Simulation summary

monoclinic MnFeO₅P [C2/c]; r2SCAN+U; volume: 11 Å³ per atom
monoclinic CdMgNd₂Fr₂Po₆ [P2₁/m]; r2SCAN+rVV10; energy of formation: -1.1 eV per atom
Lu2TeO6 [C2/c], no spin; r2SCAN; energy of formation: -2.6 eV per atom
rhombohedral CdTh₅As₂Se₂ [R-3m]; r2SCAN+rVV10; density: 9.54 g/cm³; energy above competing phases: 89 meV/atom; cohesive energy: 5.76 eV/atom; states at Fermi level: 0.67 per eV per atom
rhombohedral SiO₇N₂ [R-3m]; HSE06+D3; calculated band gap: 3.2 eV
orthorhombic Mn₂V₂C₃ [Cmcm]; r2SCAN; net moment: 0.7 μB per atom
tetragonal Ir₉Rh₃Fe₄ [P-42m], (112) face; r2SCAN; surface energy: 2.8 J/m²
orthorhombic lead orthostannate (Pb₂SnO₄) [Pbam]; r2SCAN+rVV10; energy of formation: -1.6 eV per atom
hexagonal Re₃Zr₃Si₂B [P-62m]; r2SCAN; energy of formation: -0.7 eV per atom
orthorhombic Nb₃N₄ [Cmcm]; r2SCAN; volume: 11 Å³ per atom
monoclinic NiCu₂O₄ [C2/c]; r2SCAN+U; shear modulus: 63 GPa; Young's modulus: 166 GPa
trigonal Mn₁₁V₃Nb₄ [P-3m1], (02-21) face; r2SCAN; surface energy: 2.2 J/m²
orthorhombic Cu₂PdLa [Pmma]; a learned potential, at 300 K with vibrations, on a structure that the potential relaxed and DFT didn't; volume at 300 K with vibrations by a learned potential: 18.10 Å³ per atom
monoclinic TaAcO₄ [C2/c]; r2SCAN; volume: 15 Å³ per atom
HoVO4 [P21/c]; HSE06 (remark: 4f levels left out); calculated least direct gap: 4.93 eV [expt.: HoVO4 (I41/amd): band gap 3.79 eV (optical absorption)]
rhombohedral CoAg₃F₆ [R-3m]; r2SCAN; energy of formation: -1.6 eV per atom
monoclinic V₂GaInO₆ [C2/m]; HSE06; net moment: 0.0 μB per atom
orthorhombic Pb₂TlSbO₄ [Pmn2₁]; r2SCAN+rVV10; calculated band gap: 2.4 eV
tetragonal TiNi₂BaO₆ [I4/mcm]; r2SCAN+U; volume: 13 Å³ per atom
monoclinic GeTeS [P2₁/c]; r2SCAN+rVV10; energy of formation: -0.2 eV per atom
In2Cr2O7 [C2/m]; r2SCAN+U; largest atomic moment: 1.50 μB; magnetisation: 0.00 T; lead of parallel spins over the best other order: -68 meV per magnetic atom
orthorhombic TaCO₄ [Immm]; r2SCAN+rVV10; density: 5.72 g/cm³; energy above competing phases: 158 meV/atom; cohesive energy: 6.76 eV/atom
Li2FeO3 [Cmc21]; r2SCAN+U; shear modulus: 27 GPa; Young's modulus: 73 GPa
La3V4O12 [P42/mmc]; r2SCAN; shear modulus: 95 GPa; Young's modulus: 244 GPa